With PBE, we obtain for rutile-type ZrO2 (space group P42/mnm) (+1.2% biaxial strain in the (100) plane) a length of lattice vector c of 3.305 Å, a ρ_calc of 5.167 g/cm^3, a mean nearest-neighbour distance of 2.121 Å, a minimum first-shell distance around O of 2.121 Å, a longest O–neighbour distance in the first coordination sphere of 2.128 Å and a strain perpendicular to the (100) plane of -1.507 %. As measured, unstrained ZrO2 (phase not stated) has a density of 6.1 g/cm³ (ceramic, hot isostatically pressed).
With LDA, we obtain for CaMg2Pb (space group P4/mmm) (remark: doubtful: it includes the strain energy of another functional's geometry) an E_form of -0.2 eV atom⁻¹.
Calculations on K4LiGaF8 (space group C2/m) with PET-MAD-S 1.6 (machine-learned potential) yield a volume of 15 Å³ per atom.
With MACE-MPA-0 (machine-learned potential), we obtain for WFe2Al (space group Fm-3m) (fixed NbFe2Al cell) a B0 of 175 GPa.
With PBEsol, we obtain for 2H-aluminium nitride (under biaxial strain of +1% in the (0001) plane) a lattice parameter a of 3.145 Å, a length of lattice vector c of 4.953 Å, a ρ_calc of 3.209 g/cm^3, a mean nearest-neighbour distance of 1.903 Å, a minimum first-shell distance around Al of 1.903 Å and a longest Al–neighbour distance in the first coordination sphere of 1.907 Å. In experiments on unstrained AlN (wurtzite, P63mc), a = 3.112 Å (300 K) and the density is 3.26 g/cm³ (300 K).
Calculations on B1 silver(I) chloride (under uniaxial strain of -0.8% in the [001] direction) with PBE yield a volume of 22 Å³ per atom. Measurements on unstrained AgCl (Fm-3m) find a volume of 21.33 Å³/atom (diffraction).
Calculations on TaTiW5Mo (space group R3m) with PBEsol yield a density of states N(E) averaged over approximately EF ± 0.2 eV of 0.550 states/eV per atom.
Calculations on MnZnTe2 (space group Cm) (+1.5% biaxial strain in the (010) plane, other dimensions held) with PBE yield a magnetic moment per atom of 0.0 μ_B/atom.
Calculations on RuNiSi4 (space group R-3m) (at 2 GPa) with PBEsol yield a relative volume change of -1.177 %.
With BLYP, we obtain for In3Sn (space group Cm) a density of states N(E) averaged over approximately EF ± 0.2 eV of 0.501 states/eV per atom.
With LAK, we obtain for Sn3SiC4 (space group P-43m) (under biaxial strain of +0.8% in the (001) plane) a harmonic mean of the directional hole effective masses of 0.477 m0, an elastic strain energy of 1.576 meV per atom and an average in-plane stress (σxx + σyy)/2 (tensile > 0) of 2.137 GPa.
Calculations on SnPbSi (space group Cm) with PBE yield a density of states N(E) averaged over approximately EF ± 0.2 eV of 0.127 states/eV per atom.
Calculations on In2GaAlSb4 (space group P-4m2) (under uniaxial strain of +2% in the [001] direction) with r2SCAN yield a volume of 32 Å³ per atom.
With PET-OMat-S (machine-learned potential), we obtain for luzonite AlGa3As4 (remark: without LO-TO splitting) an ω_max(Γ) of 341 cm-1.
Calculations on TlLi3H8N4 (space group I-4) with PBEsol yield an electron band mass of 1.28 m0.
Calculations on Hf2Zr2TiN5 (space group R-3m) (under biaxial strain of -0.5% in the (0001) plane) with PBEsol yield a volume of 11 Å³ per atom.
With r2SCAN, we obtain for body-centered cubic tantalum metal a density of states N(E) averaged over approximately EF ± 0.2 eV of 1.268 states/eV per atom and a Fermi-surface average of vF of 6.114 10⁵ m/s.
With PBE, we obtain for Si3C2 (space group Cm) (+1.6% uniaxial deformation along [010], cell otherwise fixed) a density of states N(E) averaged over approximately EF ± 0.2 eV of 0.153 states/eV per atom, an elastic strain energy of 2.130 meV per atom and a σ_uniaxial (tensile > 0) of 4.018 GPa.
With PET-OMAD-S (machine-learned potential), we obtain for Hf3Al3C5 (space group P63/mmc) (under biaxial strain of -1% in the (0001) plane) a volume of 12 Å³ per atom.
With LDA, we obtain for rock-salt vanadium monocarbide (space group Fm-3m) (under biaxial strain of -1% in the (001) plane) a density of states N(E) averaged over approximately EF ± 0.2 eV of 0.521 states/eV per atom, a Fermi-surface average of vF of 4.963 10⁵ m/s, an elastic strain energy of 5.140 meV per atom and an average in-plane stress (σxx + σyy)/2 (tensile > 0) of -8.770 GPa.
With PBE, we obtain for BiSbS3 (space group Pmc21) (remark: doubtful) an electron band mass of 0.38 m0.
With HSE06@PBE, we obtain for K2AgSbI6 (space group Fm-3m) a calculated electronic band gap of 0.9 eV.
With r²SCAN0, we obtain for AlBN2 (space group Amm2) a calculated min. direct gap of 5.430 eV.
With PET-OMat-S (machine-learned potential), we obtain for GaB4P5 (space group Cm) (under biaxial strain of -1.2% in the (001) plane) a volume of 13 Å³ per atom.
Calculations on beta-Si3N4 (space group P63/m) (at 1.5 GPa) with PET-OMAD-S (machine-learned potential) yield an enthalpy with the P31c phase taken as zero of 2.510 meV per atom.
Calculations on Zn2SSe (space group P3m1) (under uniaxial strain of +1.5% in the [11-20] direction) with HSE06@PBE yield a calculated min. direct gap of 2.334 eV.
With MACE-MPA-0 (machine-learned potential), we obtain for CGeSi10 (space group Cm) (remark: without LO-TO splitting) an ω_max(Γ) of 517 cm-1.
Calculations on CsNiCl3 (space group P63/mmc) (+1.2% uniaxial strain along [0001]) with r2SCAN yield a volume of 27 Å³ per atom. Experimentally, unstrained CsNiCl3 (P63/mmc) has a volume of 25.93 Å³/atom (100 K, diffraction).
Calculations on BiVSe4 (space group P3m1) with r²SCAN+rVV10 yield a magnetic moment per atom of 0.2 μ_B/atom.
With revPBE, we obtain for HfTi2O6 (space group C2) a calculated electronic band gap of 3.7 eV.
Calculations on Y3Ni7B2 (space group P63/mmc) with PBE yield a lattice parameter a of 5.081 Å and a length of lattice vector c of 14.29 Å. Experimentally, Y3Ni7B2 (P63/mmc) has a = 5.128, c = 14.343 Å (298 K).
Calculations on Al4Te2SeS (space group P3m1) (under biaxial strain of +1.5% in the (0001) plane) with CHGNet 0.3.0+D3(BJ) (machine-learned potential) yield an elastic strain energy of 2.870 meV per atom and an average in-plane stress (σxx + σyy)/2 (tensile > 0) of 0.868 GPa.